PBE gives CsSb2Se6 (Fd-3m, no. 227) a mass per unit volume of 4.499 g/cc, a ⟨dNN⟩ of 2.832 Å, a lattice constant a of 13.59 Å and an average of the 6 shortest interatomic distances from the Sb site of 2.703 Å. PBEsol gives AsKMn (P4/nmm, no. 129) a mass per unit volume of 4.011 g/cc, a ⟨dNN⟩ of 2.758 Å, a lattice constant a of 4.176 Å, a c of 8.022 Å and an average of the 13 shortest interatomic distances from the K site of 3.554 Å. In experiments on AsKMn (P4/nmm), a = 4.382 Å (powder, 14 K, neutron diffraction). PBE predicts that Al3As2Sb (C2221, no. 20) has a mass per unit volume of 3.808 g/cc, a ⟨dNN⟩ of 2.523 Å, a lattice constant a of 5.904 Å, a unit cell dimension b of 17.65 Å and a c of 5.900 Å. rev-vdW-DF2 predicts that orthorhombic germanium monotelluride has a mass per unit volume of 6.151 g/cc, a ⟨dNN⟩ of 2.907 Å, a lattice constant a of 12.00 Å, a unit cell dimension b of 4.227 Å, a c of 4.263 Å and a shortest Ge nearest-neighbor distance of 2.907 Å. Experiment gives GeTe (R3m) a density of 6.14 g/cm³. PBEsol predicts that Cu2ZrSb2 (P-3m1) has a mass per unit volume of 7.670 g/cc, a ⟨dNN⟩ of 2.579 Å, a lattice constant a of 4.295 Å, a c of 6.259 Å and an average of the 7 shortest interatomic distances from the Sb site of 2.796 Å. PBE+D3(BJ) gives W3ZrS6Se2 (Imm2) a mass per unit volume of 7.273 g/cc, a ⟨dNN⟩ of 2.448 Å, a lattice constant a of 3.263 Å, a unit cell dimension b of 24.39 Å, a c of 5.697 Å and an average of the 6 shortest interatomic distances from the Zr site of 2.522 Å. PBE predicts that Al3AsPSb (P3m1, no. 156) has a mass per unit volume of 3.459 g/cc, a ⟨dNN⟩ of 2.473 Å, a lattice constant a of 4.113 Å, a c of 10.11 Å and an average of the 4 shortest interatomic distances from the Al site of 2.525 Å. PBE predicts that gray arsenic (R-3m, no. 166) has a mass per unit volume of 5.510 g/cc, a ⟨dNN⟩ of 2.555 Å, a lattice constant a of 3.817 Å, a c of 10.74 Å and an average of the 6 shortest interatomic distances from the As site of 2.865 Å. Measurements on it find a density of 5.727 g/cm³ (grey, 298 K) and a = 3.76, c = 10.548 Å (trigonal). r2SCAN gives AlIn3N6Y2 (Amm2, no. 38) a mass per unit volume of 6.836 g/cc, a ⟨dNN⟩ of 2.186 Å, a lattice constant a of 4.735 Å, a unit cell dimension b of 4.728 Å, a c of 13.74 Å and an average of the 6 shortest interatomic distances from the Y site of 2.375 Å. PBEsol gives CuAlO2 (cuprous aluminate) (R-3m, no. 166) a mass per unit volume of 5.518 g/cc, a ⟨dNN⟩ of 2.016 Å, a lattice constant a of 2.807 Å, a c of 16.21 Å and an average of the 12 shortest interatomic distances from the Cu site of 2.578 Å. As measured, it has a density of 5.104 g/cm³ (rhombohedral, X-ray) and a = 2.852, c = 16.83 Å (delafossite, powder X-ray diffraction). PBEsol gives Ag2AlGaS4 (Ama2, no. 40) a mass per unit volume of 4.355 g/cc, a ⟨dNN⟩ of 2.297 Å, a lattice constant a of 7.843 Å, a unit cell dimension b of 7.958 Å and a c of 10.77 Å. PBEsol predicts that CuHg3 (Fm-3m, no. 225) has a mass per unit volume of 14.31 g/cc, a ⟨dNN⟩ of 2.927 Å, a lattice constant a of 6.759 Å and a shortest Hg nearest-neighbor distance of 2.927 Å. PBEsol gives IrRu3 (Pm-3m) a mass per unit volume of 15.20 g/cc, a ⟨dNN⟩ of 2.674 Å, a lattice constant a of 3.782 Å and an average of the 12 shortest interatomic distances from the Ir site of 2.674 Å. PBE+D3(BJ) predicts that As2I2NbSb (P-6m2, no. 187) has a mass per unit volume of 6.102 g/cc, a ⟨dNN⟩ of 2.884 Å, a lattice constant a of 3.889 Å, a c of 12.85 Å and an average of the 3 shortest interatomic distances from the I site of 3.190 Å. PBE predicts that Co2O8ReW (P2, no. 3) has a mass per unit volume of 7.818 g/cc, a ⟨dNN⟩ of 1.896 Å, a lattice constant a of 4.632 Å, a unit cell dimension b of 5.688 Å, a c of 4.965 Å and a lattice parameter β (conventional cell) of 90.11 degrees. PBE gives C3MoSi2 (P3m1, no. 156) a mass per unit volume of 4.595 g/cc, a ⟨dNN⟩ of 1.920 Å, a lattice constant a of 3.113 Å, a c of 8.100 Å and an average of the 4 shortest interatomic distances from the Mo site of 2.047 Å.